First-principles data

With r2SCAN shifted to the HSE06 gap, we obtain for AgCaF₅ (space group P-1, #2) a direct-transition absorption onset at α = 1 × 10⁴ cm⁻¹ of 3.01 eV, a calculated onset–gap separation (E_onset − E_gap) of 0.06 eV, a direct-transition absorption onset at α = 10 × 10⁴ cm⁻¹ of 3.79 eV, a direct-transition absorption coefficient α(589 nm) of 0.00 per μm and an ideal PCE at 0.5 μm absorber thickness (direct transitions only) of 3.8 %.
Calculations on CaRhIrO6 (space group P-31c) with r2SCAN yield an E above hull of 38 meV per atom, a cohesive energy of the solid of 4.91 eV/atom, a D_calc of 6.24 g/cm³ and an E_form (SOC) of -1.398 eV/atom.
With r2SCAN, we obtain for Ca₂CuSi (space group Amm2, #38) a small-sphere absorption in water over the 400–700 nm range of 22 μm²/μm³ and a small-sphere absorption in water over the 700–1350 nm range of 7.3 μm²/μm³.
With r2SCAN+U, we obtain for SrCuRuO6 (space group C2) a Ru magnetic moment of 0.40 Bohr magnetons.
With r2SCAN, we obtain for LaMgPt (space group Pnma, #62) an EFG tensor eigenvalue Vzz for La of 6.08 ×10²¹ V/m², a η of the EFG at La of 0.64, a La quadrupolar coupling magnitude of 30.3 MHz, a frequency of the uppermost La NQR line of 6.21 MHz, an EFG tensor eigenvalue Vzz for Mg of -0.42 ×10²¹ V/m² and a η of the EFG at Mg of 0.01.
With r2SCAN+rVV10, we obtain for C13H16O2 (space group C2) an E above hull of 138 meV per atom, a cohesive energy of the solid of 4.82 eV/atom and a D_calc of 1.26 g/cm³.
With r2SCAN+rVV10, we obtain for BiCa₂SbZn (space group Cmc2₁, #36) a stiffness matrix element C11 of 100 GPa, a stiffness matrix element C12 of 35.4 GPa, a stiffness matrix element C13 of 26.0 GPa, a stiffness matrix element C22 of 76.4 GPa, a stiffness matrix element C23 of 19.3 GPa and a stiffness matrix element C33 of 50.3 GPa.
Calculations on Bi₃Hf₄S (space group Pmmn, #59) with r2SCAN+rVV10 yield a Hf 5d electron count per atom (filled states) of 3.1, a Hf 5d-band center vs. EF (occupied states) of -1.99 eV, a Bi 6s electron count per atom (filled states) of 1.7, a Bi 6s-band center vs. EF (occupied states) of -10.74 eV, a Bi 6p electron count per atom (filled states) of 3.4 and a Bi 6p-band center vs. EF (occupied states) of -2.38 eV.
Calculations on Ge₂SeTe (space group R3m, #160) with r2SCAN+rVV10 yield a dE_g/dP of -87.8 meV/GPa, a calculated change in band gap per unit volumetric strain of 2.31 eV, a calculated direct band gap deformation potential ∂Eg,dir/∂ln V of 1.70 eV and a B of 26.3 GPa. Experimentally, Ge2SeTe (alloy, R3m) has a bulk modulus of 43 GPa (synchrotron powder XRD in a diamond anvil cell).
With r2SCAN, we obtain for OSn₂Sr₆ (space group P2₁/c, #14) an E above hull of 69 meV per atom, a cohesive energy of the solid of 3.36 eV/atom, a D_calc of 4.38 g/cm³ and an E_form (SOC) of -1.126 eV/atom.
Calculations on FS₂SbSr (space group P4/nmm, #129) with r2SCAN+rVV10 shifted to the HSE06 gap yield a refractive index perpendicular to the c axis at 589 nm of 2.01 and a refractive index along the c axis at 589 nm of 2.71.
With r2SCAN+U shifted to the HSE06 gap, we obtain for CaF₅Mo (space group P2₁/c, #14) a direct-transition absorption onset at α = 1 × 10⁴ cm⁻¹ of 4.56 eV, a calculated onset–gap separation (E_onset − E_gap) of 0.51 eV, a direct-transition absorption onset at α = 10 × 10⁴ cm⁻¹ of 7.97 eV, a direct-transition absorption coefficient α(589 nm) of 0.00 per μm and an ideal PCE at 0.5 μm absorber thickness (direct transitions only) of 0.0 %.
Calculations on the Mössbauer hyperfine parameters of 119Sn in Hf₄N₃Sc₂Sn₃ (space group C2/c, #15) with r2SCAN yield an average isomer shift relative to CaSnO₃ or SnO₂ of 2.00 mm/s.
With r2SCAN, we obtain for Ag₁₂AlSn₃ (space group P4/mmm, #123) an Ag-4d N(EF) per eV per Ag atom of 0.052, an Al-3p N(EF) per eV per Al atom of 0.53, a Sn-5s N(EF) per eV per Sn atom of 0.094 and a Sn-5p N(EF) per eV per Sn atom of 0.60.
Calculations on C₂₈H₂₆N₄S₄ (space group P-1, #2) with r2SCAN + SOC yield a r²SCAN energy gap with spin-orbit interaction of 0.90 eV.
With r2SCAN, we obtain for Co₄Sn₁₂Y (space group Im-3, #204) an Y 4d electron count per atom (filled states) of 2.2, an Y 4d-band center vs. EF (occupied states) of -2.36 eV, a Co 3d electron count per atom (filled states) of 8.0, a Co 3d-band center vs. EF (occupied states) of -1.67 eV, a Sn 5s electron count per atom (filled states) of 1.5 and a Sn 5s-band center vs. EF (occupied states) of -7.06 eV.